Simulation summary

compound	space group	system	method	result	experiment
Al2MgSe4	I-42m	biaxial ε∥ = +1.5%, (001) plane	GGA-PBEsol	volume 25 Å³ per atom	-
H5NBr2	Imm2	-	PET-OMAD-S+D3(BJ) (machine-learned potential)	lowest optical phonon at the zone centre (negative if imaginary) 53.25 cm⁻¹	-
Cl3LiPb	Pm	-	r2SCAN meta-GGA	volume 29 Å³ per atom	-
CdSe3TeZn3	Cm	-	GGA-PBEsol	electron effective mass 0.07 electron masses	-
S3Sc2	C2/m	-2.25% axial strain in the [010] direction	r²SCAN+D3(BJ)-ATM	calculated smallest direct gap 1.612 eV	unstrained S3Sc2 (Fddd): band gap 2.53 eV (powder, diffuse reflection spectroscopy)
Cl6CsInKSc	R3	-	GGA-PBEsol	static dielectric constant 12	-
BiO2SY	P3m1	-	r2SCAN meta-GGA	electron effective mass 0.58 electron masses	-
Mg2O4Pt	Pbam	-	GGA-PBEsol	bulk modulus 164 GPa	-